DFT results

In experiments on LiSb3O8 (P21/c), the volume is 11.20 Å³/atom (diffraction). Calculations on LiSb₃O₈ (#14) with r2SCAN yield a cell volume per atom of 11.3 Å³ per atom.
Experimentally, Hg3O2Cl2 (P21/c) has a volume of 19.73 Å³/atom (diffraction). With r2SCAN, we obtain for Hg3O2Cl2 (P21/c) a cell volume per atom of 19.8 Å³ per atom.